{"formula": "Sc5Se2", "sg": "C2/c", "case": "(20-1) surface", "xc": "r²SCAN", "WF [eV]": 3.2}
{"formula": "La2HfSe5", "sg": "Pnma", "xc": "r2SCANh", "computed bandgap [eV]": 1.6}
{"formula": "Al5Sb3Te3", "sg": "Pmm2", "case": "neutral Al vacancy, Al-rich", "xc": "r2SCAN+rVV10", "energy of formation [eV]": 2.1}
{"formula": "Ba8Sr8Ca7MgMo8O48", "sg": "F-43m", "xc": "HSE", "computed bandgap [eV]": 3.4}
{"formula": "Hf4CO", "sg": "P21/c", "xc": "r²SCAN", "shear modulus [GPa]": 108, "Young's modulus of elasticity [GPa]": 271}
{"formula": "A15 columbium", "xc": "r²SCAN", "mass density [g cm⁻³]": 8.34, "decomposition energy ΔEd (compound minus competing phases) [meV per atom]": 103, "atomization energy per atom [eV per atom]": 6.33, "density of states at the Fermi energy [per eV per atom]": 1.29, "experiment": "Nb (Im-3m): cohesive energy = 7.71 eV per atom (heat of sublimation); Nb (bc cubic, Im-3m): density = 8.57 g/cm³ (293 K)"}
{"formula": "Mg4Te3S", "sg": "Pmm2", "case": "interstitial He", "xc": "r2SCAN+rVV10", "He–host binding energy for a single guest atom [eV]": -0.35, "volume change on inserting one He atom [Å³]": 3.7, "change in total magnetization of the cell upon insertion of one He atom [Bohr magnetons]": 0.00}
{"formula": "La4ZrN4", "sg": "C2/m", "xc": "r²SCAN", "mass density [g cm⁻³]": 6.91, "decomposition energy ΔEd (compound minus competing phases) [meV per atom]": 57, "atomization energy per atom [eV per atom]": 5.93, "density of states at the Fermi energy [per eV per atom]": 0.35}
{"formula": "CoCu47Sn16", "sg": "Cm", "xc": "r²SCAN", "mass density [g cm⁻³]": 9.14, "decomposition energy ΔEd (compound minus competing phases) [meV per atom]": 35, "atomization energy per atom [eV per atom]": 3.71, "density of states at the Fermi energy [per eV per atom]": 0.27}
{"formula": "PtAlO2", "sg": "R-3m", "xc": "r²SCAN", "formation energy per atom [eV per atom]": -2.2}
{"formula": "Li10Zn4O9", "sg": "P42/nmc", "xc": "HSE", "computed Eg^dir [eV]": 4.14}
{"formula": "Hg8Cd7CrTe8S8", "sg": "P1", "case": "anion: S", "xc": "r2SCAN+rVV10", "energy change on hydrolysis to give H2S [eV per H₂O]": -0.22}
{"formula": "Mg5CdS6", "sg": "C2/m", "xc": "HSE", "computed bandgap [eV]": 3.1}
{"formula": "LiTa5Ru6(011) surface", "sg": "Immm", "xc": "r²SCAN", "specific surface energy [J m⁻²]": 2.5}
{"formula": "Co3Ga2", "sg": "P4/mmm", "xc": "r2SCAN, from the Fermi surface", "average plasma frequency [eV]": 4.29}
{"formula": "elpasolite caesium lithium yttrium chloride", "sg": "Fm-3m", "xc": "r²SCAN", "computed bandgap [eV]": 5.5, "experiment": "band gap = 7.5 eV (estimate from optical spectroscopy)"}
{"formula": "La2MgTiO6", "sg": "P21/c", "case": "neutral O vacancy", "xc": "r2SCANh", "change in net magnetic moment per vacancy [Bohr magnetons]": 0.00}
{"formula": "zirconium(IV) oxide", "sg": "Pca21", "xc": "G0W0 with the Bethe-Salpeter equation (from r2SCAN)", "remark": "estimated for the indirect exciton, with the direct one at 5.38 eV", "computed G0W0+BSE optical gap [eV]": 5.23, "experiment": "ZrO2 (phase not stated): band gap = 5.8 eV"}
{"formula": "HfPd7P2", "sg": "I4/mmm", "xc": "r²SCAN", "shear modulus [GPa]": 60, "Young's modulus of elasticity [GPa]": 161}
{"formula": "MgHgTe2", "sg": "R3m", "case": "Zn_i center", "xc": "the study of a defect (r2SCAN+rVV10, against HSE06's band edges)", "defect formation enthalpy at mid-gap EF under the growth conditions most favourable to the defect [eV]": 0.95, "energy to form the interstitial from its elemental reservoir at a mid-gap Fermi level [eV]": 0.20}
{"formula": "FeSi-type chromium monosilicide", "xc": "r²SCAN", "remark": "the magnetic order is undecided", "maximum local moment m_max [Bohr magnetons]": 2.04, "magnetic polarization J [T]": 0.28, "absolute spin polarisation at the Fermi level [%]": 6, "energetic preference for ferromagnetism over the lowest-lying alternative ordering [meV per magnetic atom]": -21}
{"formula": "Nd2PdO4", "sg": "Cmce", "xc": "r²SCAN", "mass density [g cm⁻³]": 7.52, "decomposition energy ΔEd (compound minus competing phases) [meV per atom]": 20, "experiment": "Nd2PdO4 (I4/mmm): density = 7.654 g/cm³ (X-ray density, X-ray powder diffraction)"}
{"formula": "BaCdS2", "sg": "Pnma", "xc": "r2SCAN+rVV10", "volume per atom [A^3/atom]": 26, "experiment": "volume = 26.38 Å³/atom (diffraction)"}
{"formula": "Mg2V4O9(010) surface", "sg": "Cc", "xc": "r2SCAN+U", "E_ads(H) on an anion [eV]": -0.75}
{"formula": "PtICl(100) surface", "sg": "P-1", "xc": "r²SCAN", "IP [eV]": 6.0}
{"formula": "SnMoO2", "sg": "C2/m", "xc": "HSE06+D3", "formation energy per atom [eV per atom]": -1.2}
{"formula": "ZnC2O4", "sg": "P21/c", "xc": "r2SCAN+rVV10", "elongation of the Wulff polyhedron": 2.941, "Wulff shape flatness": 1.05, "area fraction of the dominant facet family in the Wulff shape [%]": 45, "mean surface energy of the equilibrium morphology [J m⁻²]": 0.51, "5 nm particle formation energy [eV per atom]": -1.322, "ECS sphericity": 0.77}
{"formula": "Bi8CoIn3Nb4O28", "sg": "P2", "xc": "r²SCAN", "shear modulus [GPa]": 48, "Young's modulus of elasticity [GPa]": 125}
{"formula": "Ga2Ge2O7", "sg": "C2/c", "xc": "derived from HSE06, and from the study of self-trapping (r2SCAN, with the carrier's self-interaction removed), with any spin-orbit correction", "computed Eg (incl. any SOC shift) − STH level depth [eV]": 2.18}
{"formula": "RbCaAs", "sg": "P4/nmm", "xc": "r²SCAN", "bulk modulus K [GPa]": 23}
{"formula": "AlB2-type zirconium boride", "case": "O_i center", "xc": "r²SCAN", "volume change on inserting one O atom [Å³]": 11.8, "change in total magnetization of the cell upon insertion of one O atom [Bohr magnetons]": 0.00}
{"formula": "PbHg2I6(100) surface", "sg": "C2/c", "xc": "band alignment in G0W0 (on r2SCAN's bands)", "G0W0 ionization potential [eV]": 7.31, "G0W0 electron affinity of the most stable surface [eV]": 4.32}